DFT (LDA) predicts that ordered Mg0.375Zn0.625O (Pm) (ordered, space group Pm, 42% unlike pairs) has a computed E_g of 1.62 eV.
DFT-PBEsol predicts that Na5LiS6 (Amm2) (biaxially strained by +2.4% in the (010) plane) has a computed smallest valence-to-conduction band gap at the same k-point of 1.460 eV.
In experiments on BaS (Fm-3m), the volume is 32.58 Å³/atom (diffraction). DFT-PBEsol predicts that rock-salt BaS (Fm-3m) has an average volume per atom of 31.7 Å^3/atom.
DFT-PBEsol gives NaAgH2O2 (Pma2) (biaxially strained by +1.2% in the (010) plane) an energy relative to the unstrained structure of 0.396 meV/atom and a ⟨σ_∥⟩ (tension positive) of 0.785 GPa.
PET-MAD-S 1.6 (machine-learned potential) gives TiNb2MoN4 (P3m1) (+0.5% biaxial strain in the (11-20) plane) an average volume per atom of 10.5 Å^3/atom.
PBE0@PBE gives ordered Hf0.25Zr0.75O2 (C2/m) (under uniaxial strain of -4.5% in the [010] direction, other dimensions fixed) a computed smallest valence-to-conduction band gap at the same k-point of 6.357 eV.
In experiments on unstrained MoP (P-6m2), a = 3.223, c = 3.191 Å (diffraction) and the density is 7.34 g/cm³. DFT-PBE predicts that MoP (P-6m2) (+2.4% biaxial strain in the (0001) plane) has a unit-cell parameter a of 3.317 Å, a unit-cell parameter c of 3.148 Å, a mass density of 7.024 g cm⁻³, a mean distance to the closest neighbouring atom of 2.479 Å, a d_min(P–first shell) of 2.479 Å and a maximum distance from P to its first-shell neighbors of 2.479 Å.
DFT-PBEsol gives antifluorite Na2Se (biaxially strained by -1% in the (110) plane) an energy relative to the unstrained structure of 1.348 meV/atom and a ⟨σ_∥⟩ (tension positive) of -0.537 GPa.